- RuIr (P-6m2): PBE (remark: without LO-TO splitting) ω_max(Γ) 219 cm-1
- GeHfO8Si2 (Pm): PBEsol formation energy -2.7 eV/atom
- In3GaSe3S (P3m1): PBE+D3(BJ) calculated minimum direct band gap 0.410 eV
- AsMo (P63/mmc): LDA atomic volume 16 Å³ per atom
- HfMn6SiP3 (P-6m2): PBE calculated E_g sampled on the k-grid (possibly larger than the full-zone gap, set to 0 when less than 0.1 eV) 0.00 eV
- S3SeWZr (P3m1), -2.4% equibiaxial strain in (0001): GFN1-xTB (tight binding) (remark: doubtful: it relaxed to a cell whose proportions differ from the given one's by over 8%) atomic volume 19 Å³ per atom
- H2NiO2 (P-3m1), -0.75% biaxial strain in the (0001) plane: vdW-DF-C09 highest spin moment of any atom 1.580 Bohr magnetons, elastic strain energy 0.545 meV atom⁻¹, mean in-plane stress σ_∥ (positive = tensile) -1.586 GPa [experimental value: unstrained H2NiO2 (beta, brucite type, P-3m1): ordered moment = 2 μB (powder, for Ni, neutron diffraction)]
- N2TaTi (P-6m2), at p = 8 GPa: WC calculated E_gap 0.0 eV
- ordered Ge0.25Si0.75O2 (Imm2): LDA (remark: doubtful: it includes the strain energy of another functional's geometry) formation energy -2.8 eV/atom
- zinc-blende AlSb: SevenNet-0 (machine-learned potential) atomic volume 30 Å³ per atom [experimental value: volume = 28.86 Å³/atom (diffraction)]
- Hf2KLaO6 (Amm2): mBJ harmonic average of the effective mass of holes over crystal directions 1.711 m0
- Al3AsP2 (P3m1), uniaxial [0001] strain of -0.75%: LDA atomic volume 21 Å³ per atom
- AsClCuIn (R3m): PBE+D3(BJ) atomic volume 25 Å³ per atom
- ordered MoS0.25Se1.75 (P3m1), +0.8% equibiaxial strain in (0001): GFN1-xTB (tight binding) (remark: doubtful: it relaxed to a cell whose proportions differ from the given one's by over 8%) average electron effective mass 0.88 m0
- Cl6Cs4Pb (R-3c), -1.6% equibiaxial strain in (11-20): PBE elastic strain energy 1.868 meV atom⁻¹, mean in-plane stress σ_∥ (positive = tensile) -0.382 GPa
- defect chalcopyrite CdGa2Se4 (I-4): PET-OMat-S (machine-learned potential) atomic volume 27 Å³ per atom [experimental value: volume = 25.28 Å³/atom (diffraction)]